LDA run on CdNiCl₄ (C2/m), +2.4% uniaxial strain along [010] finished: calculated band gap = 0.70 eV
HSE06@PBE run on ordered In₀.₅Ga₀.₅N (P3m1), +1.2% uniaxial strain along [0001] finished: calculated band gap = 1.26 eV; vs observed: In0.5Ga0.5N (alloy, wurtzite, P63mc): band gap = 1.75 eV (film, 295 K, optical absorption)
PBEsol run on Ca2OF2 (Cmmm) finished: calculated band gap = 2.94 eV
HSE06 run on LiFeN (P6₃mc), +1.5% uniaxial strain along [0001], other dimensions held finished: calculated band gap = 0.95 eV
HSE06@PBE run on InBN2 (Pmm2) finished: calculated band gap = 1.95 eV
PBE run on Ba2TiMoO6 (Fm-3m) finished: calculated band gap = 0.00 eV
HSEsol run on GaInAsSb (P3m1), +1.5% biaxial strain in the (0001) plane, other dimensions held finished: calculated band gap = 0.00 eV
GW (G0W0@PBE) run on AlB₂N₃ (Cm), +2% uniaxial strain along [001] finished: calculated band gap = 4.27 eV
PBE run on Li₅SbO₅ (C2/m) finished: calculated band gap = 2.48 eV
PBEsol run on Sc₂GaAlO₆ (R3), +1.5% shear strain between [0001] and [1-100] finished: calculated band gap = 4.38 eV
r²SCAN run on Ba₂LaNbO₆ (Fm3̄m), on the lattice of Ba2YNbO6 finished: calculated band gap = 3.58 eV
PBE run on ordered Cs₀.₅Na₀.₅Cl (R3̄m) finished: calculated band gap = 4.61 eV